Calculated properties

Q: What does rMGGAC give for hexagonal BaAg2Ga3 [P6/mmm]?
A: The average DOS within approximately ±0.2 eV of the Fermi level is 0.321 states/eV per atom.

Task: estimate the LDA result for rhombohedral KReBr6 [R-3] (ε_biax = -2% in the (0001) plane).
Answer: average DOS within approximately ±0.2 eV of the Fermi level 0.598 states/eV per atom, spin polarization around the Fermi energy 96.01 % and maximum site-projected spin moment 1.431 μB

Task: estimate the PBEsol result for tetragonal Mn3Ag4In [I4/mmm] (using the Mn3Pd4In cell parameters).
Answer: average DOS within approximately ±0.2 eV of the Fermi level 0.638 states/eV per atom, spin polarization around the Fermi energy -47.55 % and maximum site-projected spin moment 3.622 μB

Q: What does r2SCAN+rVV10 give for PtZrMoSe6 [P3m1]?
A: The average DOS within approximately ±0.2 eV of the Fermi level is 0.208 states/eV per atom.

Q: What does PBEsol give for TiTa2Al2 [P4/mbm]?
A: The average DOS within approximately ±0.2 eV of the Fermi level is 0.669 states/eV per atom, the G_Hill is 104.2 GPa, the aggregate Young's modulus Y (VRH) is 257.2 GPa, the C11 is 285.1 GPa, the C12 is 72.25 GPa and the C13 is 125.7 GPa.

Q: What does PBEsol give for tetragonal TiTaNiGa5 [P4/mmm]?
A: The average DOS within approximately ±0.2 eV of the Fermi level is 0.724 states/eV per atom, the spin polarization around the Fermi energy is -2.86 %, the G_Hill is 67.42 GPa, the aggregate Young's modulus Y (VRH) is 173.7 GPa, the C11 is 215.9 GPa and the C12 is 131.4 GPa.

Task: estimate the PBEsol result for D1a WNi4.
Answer: average DOS within approximately ±0.2 eV of the Fermi level 0.927 states/eV per atom, G_Hill 109.3 GPa, aggregate Young's modulus Y (VRH) 288.4 GPa, C11 376.1 GPa, C12 195.3 GPa and C13 223.5 GPa
Measurements on WNi4 (alloy, Fm-3m) find a Young's modulus of 253 GPa (film, nanoindentation).

Q: What does MS-B86bl give for cubic PuRh3 [Pm-3m]?
A: The average DOS within approximately ±0.2 eV of the Fermi level is 4.340 states/eV per atom and the Fermi-surface average of vF is 1.026 10⁵ m/s.

Q: What does r2SCAN give for tetragonal TiMo5Ir2 [P-4m2] (under uniaxial strain of +4.5% in the [100] direction)?
A: The average DOS within approximately ±0.2 eV of the Fermi level is 0.986 states/eV per atom, the E_strain is 37.94 meV per atom and the uniaxial stress (+ tensile, − compressive) is 17.01 GPa.

Task: estimate the LDA result for orthorhombic chromium phosphide [Cmcm].
Answer: average DOS within approximately ±0.2 eV of the Fermi level 0.965 states/eV per atom and Fermi-surface average of vF 2.414 10⁵ m/s

Q: What does PBEsol give for orthorhombic Ba2RhPdSn4 [Amm2] (ε_biax = -3% in the (100) plane) (remark: doubtful: the k-mesh, or the interpolation on it, may be too coarse)?
A: The average DOS within approximately ±0.2 eV of the Fermi level is 0.436 states/eV per atom.

Task: estimate the HSE06 result for monoclinic Sr2ZnGeN [P2_1/m].
Answer: average DOS within approximately ±0.2 eV of the Fermi level 0.400 states/eV per atom, G_Hill 30.01 GPa, aggregate Young's modulus Y (VRH) 74.78 GPa, Hill-averaged Poisson ratio 0.246, longitudinal sound speed in the polycrystalline material 4.389 km s⁻¹ and transverse elastic wave velocity in the polycrystal 2.547 km s⁻¹

Q: What does optB88-vdW give for hexagonal AuPb [P6_3/mmc]?
A: The average DOS within approximately ±0.2 eV of the Fermi level is 0.363 states/eV per atom, the Fermi-surface average of vF is 11.17 10⁵ m/s, the G_Hill is 14.37 GPa, the aggregate Young's modulus Y (VRH) is 39.73 GPa, the C11 is 66.67 GPa and the C12 is 50.04 GPa.

Q: What does HSE06 give for rhombohedral Hf2Zr2C3O [R-3m] (pressure: 5 GPa)?
A: The average DOS within approximately ±0.2 eV of the Fermi level is 0.231 states/eV per atom.

Q: What does HSE06 give for tetragonal La2Pt5Si2 [P4/mmm]?
A: The average DOS within approximately ±0.2 eV of the Fermi level is 0.312 states/eV per atom.

Q: What does WC give for tetragonal Ta5AgIn4 [P4/mmm]?
A: The average DOS within approximately ±0.2 eV of the Fermi level is 0.589 states/eV per atom.